Simulation summary

Task: estimate the DFT-PBE result for a sheet of SnBiSbTe4 (R3m) (2 layers) (remark: doubtful).
Answer: electron affinity 4.39 eV

Q: What does revPBE give for Al5P4As (I-4) (remark: doubtful: it includes the strain energy of another functional's geometry)?
A: The formation energy is -0.60 eV/atom.

Q: What does PBE+D3(BJ) give for a freestanding sheet of hexagonal ordered InSe₀.₅S₀.₅ (P6₃mc) (N = 2 layers)?
A: The cleavage energy is 0.30 J/m2.

Task: estimate the DFT-PBEsol result for cubic CsRbAgSbCl₆ (F-43m).
Answer: volume 29.2 Å³/atom

Q: What does AM05 give for the α-iron(001) surface (7.0 Å thick)?
A: The magnetic moment is 2.60 μB/atom.

Task: estimate the DFT-PBE result for the cubic AuCd₃(111) surface (Pm-3m) (9.8 Å thick).
Answer: work function 4.33 eV

Q: What does DFT-r2SCAN give for NiAs-type scandium monotelluride (+1% biaxial strain in the (0001) plane)?
A: The density of states within about 0.4 eV of the Fermi level is 0.683 states/eV per atom.

Task: estimate the BLYP result for the monoclinic ordered Sc₀.₅Al₀.₅N(010) surface (C2/m) (4.5 Å thick).
Answer: electron affinity 2.89 eV

Task: estimate the DFT-r2SCAN result for a neutral Sc-site vacancy in rock-salt scandium nitride (Fm-3m) (cell size N_atoms = 32) (remark: doubtful: the moment doesn't fit the electron count, so bands are partly filled on this k-mesh).
Answer: net spin moment of the cell 1.682 μB and largest spin moment on one atom 0.195 μB

Task: estimate the DFT-PBEsol result for alpha-AgCuPO₄.
Answer: computed widest gap near the Fermi level 1.503 eV and computed gap between filled and empty levels 0.016 eV

Q: What does DFT-PBEsol give for the hexagonal Ti₂CS(11-20) surface (P6₃/mmc) (7.9 Å thick)?
A: The density of states within about 0.2 eV of the Fermi level is 0.488 states/eV per atom.

Task: estimate the DFT-PBEsol result for the orthorhombic TiVSi₄(110) surface (F222) (4.0 Å thick).
Answer: mean distance to the nearest neighbour 2.482 Å, distance between the film's outermost nuclei 2.336 Å and shortest distance between two atoms 2.428 Å

Q: What does DFT-PBEsol give for the trigonal HfZr₂N₃(10-10) surface (P-3m1) (11.1 Å thick)?
A: The work function is 3.82 eV.

Task: estimate the DFT-r2SCAN result for neutral Ni on the Se site in cubic nickel diselenide (Pa-3) (24-site supercell, μ_Ni at the Ni-rich limit) (remark: doubtful: it includes the strain energy of another functional's geometry).
Answer: formation energy 0.89 eV

Task: estimate the DFT (LDA) result for the tetragonal Hf₂Au(001) surface (I4/mmm) (5.9 Å thick) (remark: doubtful: it includes the strain energy of another functional's geometry).
Answer: surface energy 2.97 J/m2

In experiments on SbAs (R3m), the band gap is 0 eV (metallic, no gap).
Task: estimate the DFT-PBEsol result for rhombohedral antimony arsenide (R3m).
Answer: computed band gap 0.00 eV